Computed values

With DFT-PBEsol, we obtain for chalcopyrite CdSiAs<sub>2</sub> a harmonic mean of the directional hole effective masses of 0.104 m_0.
Calculations on HfSn<sub>4</sub>Se<sub>10</sub> (space group P-3m1) ((0001) plane strained biaxially by +1%, remaining dimensions unchanged) with r2SCAN+D3(BJ) yield a harmonic mean of the directional hole effective masses of 0.832 m_0, a strain energy of 2.169 meV per atom and a mean biaxial stress (tension positive) of 1.367 GPa.
With GFN1-xTB (tight binding), we obtain for brookite TiO<sub>2</sub> (space group Pbca) (ε = +1.5% along [100], all other strain components zero) a harmonic mean of the directional hole effective masses of 3.087 m_0, a strain energy of 1.380 meV per atom and a uniaxial stress σ (positive in tension) of 3.052 GPa. Measurements on unstrained TiO2 (anatase, I41/amd) find a hole mass of 0.8 m_e.
Calculations on elpasolite Cs<sub>2</sub>NaScCl<sub>6</sub> ((001) plane strained biaxially by -1%) with DFT-PBEsol (remark: doubtful) yield a harmonic mean of the directional hole effective masses of 1.609 m_0.
With vdW-DF2, we obtain for pseudobrookite-type Al<sub>2</sub>TiO<sub>5</sub> a harmonic mean of the directional hole effective masses of 1.087 m_0.
With rVV10, we obtain for C<sub>4</sub>H<sub>16</sub>Cl<sub>6</sub>N<sub>2</sub>Pt (space group Immm) (remark: doubtful) a harmonic mean of the directional hole effective masses of 4.741 m_0.
Calculations on Cd2Hg2ZnTe5 (space group I-4m2) with AM05 (remark: doubtful: the gap is so narrow that the bands may be inverted) yield a harmonic mean of the directional hole effective masses of 0.064 m_0.
With r2SCAN+D4, we obtain for C<sub>4</sub>H<sub>4</sub>N<sub>8</sub> (space group P2<sub>1</sub>/c) (remark: doubtful) a harmonic mean of the directional hole effective masses of 3.144 m_0.
With AM05, we obtain for Rb<sub>2</sub>LiAsF<sub>6</sub> (space group Fm-3m) (under uniaxial strain of -3.6% in the [001] direction) a harmonic mean of the directional hole effective masses of 2.388 m_0, a strain energy of 1.880 meV per atom and a uniaxial stress σ (positive in tension) of -1.120 GPa.
Calculations on Pb2ZnWO6 (space group Fm-3m) with DFT-PBEsol (remark: doubtful) yield a harmonic mean of the directional hole effective masses of 0.487 m_0.
With DFT (LDA), we obtain for K2S5 (space group C2/m) a harmonic mean of the directional hole effective masses of 0.480 m_0, a modulus of rigidity (Hill average) of 16.44 GPa, a polycrystalline Young's modulus (Hill) of 41.74 GPa, a Voigt-Reuss-Hill Poisson ratio ν<sub>VRH</sub> of 0.269 and a polycrystalline longitudinal elastic wave velocity v<sub>l</sub> of 4.550 km/s.
With DFT (r2SCAN), we obtain for Ga2Se2Te (space group I41md) (+1% biaxial strain in the (100) plane, other dimensions held) a harmonic mean of the directional hole effective masses of 0.519 m_0, a strain energy of 0.932 meV per atom and a mean biaxial stress (tension positive) of 0.620 GPa.
With DFT (r2SCAN), we obtain for Mg3ZnSe2Te2 (space group Pmm2) (remark: doubtful) a harmonic mean of the directional hole effective masses of 0.446 m_0.
Calculations on AgAlSiO4 (space group I-4) with DFT (r2SCAN) yield a harmonic mean of the directional hole effective masses of 4.284 m_0.
Calculations on GeS2 (space group P42/nmc) (at 4 GPa) with PBEsol+D3(BJ) (remark: doubtful) yield a harmonic mean of the directional hole effective masses of 0.975 m_0.
Calculations on C<sub>6</sub>H<sub>18</sub>BGaO (space group P2<sub>1</sub>/c) with r2SCAN+D3(BJ) (remark: doubtful: the cell isn't fully relaxed) yield a harmonic mean of the directional hole effective masses of 4.133 m_0.
With DFT-PBEsol, we obtain for TlS (space group I4/mcm) (at the lattice parameters of TlSe) a harmonic mean of the directional hole effective masses of 0.622 m_0. Measurements on unstrained TlS (tetragonal, I4/mcm) find a hole mass of 0.11 m_e (density-of-states).
Calculations on ZnInAlTe<sub>4</sub> (space group I-4) with GAM yield a harmonic mean of the directional hole effective masses of 0.281 m_0.
With DFT-PBEsol, we obtain for ordered In<sub>0.625</sub>Ga<sub>0.375</sub>Te (space group P3m1) (remark: doubtful: the gap is so narrow that the bands may be inverted) a harmonic mean of the directional hole effective masses of 0.115 m_0.
Calculations on Ba<sub>2</sub>Bi<sub>2</sub>O<sub>5</sub> (space group P2<sub>1</sub>/c) with DFT (r2SCAN) yield a harmonic mean of the directional hole effective masses of 1.461 m_0.
With DFT (LDA), we obtain for BiInNa$_{2}$I$_{6}$ (space group No. 146) (+1% isotropic strain within the (0001) plane) a harmonic mean of the directional hole effective masses of 0.535 m_0.
With DFT-PBEsol, we obtain for C<sub>4</sub>H<sub>7</sub>BrINS<sub>2</sub> (space group Cc) a harmonic mean of the directional hole effective masses of 2.489 m_0.
Calculations on γ-Ni<sub>2</sub>SiO<sub>4</sub> ((001) plane strained biaxially by +3%) with DFT-PBEsol yield a harmonic mean of the directional hole effective masses of 1.421 m_0, a maximum local spin moment of 1.556 μB, a strain energy of 17.46 meV per atom and a mean biaxial stress (tension positive) of 9.842 GPa. In experiments on Ni2SiO4 (Pnma), the ordered moment is 2.08 μB (for Ni, the larger of two sites' moments, at 2 K, by neutron diffraction, on a powder).
Calculations on CsAlAsH (space group P3m1) ((0001) plane strained biaxially by +2.4%) with DFT (LDA) yield a harmonic mean of the directional hole effective masses of 1.427 m_0, a strain energy of 7.116 meV per atom and a mean biaxial stress (tension positive) of 2.098 GPa.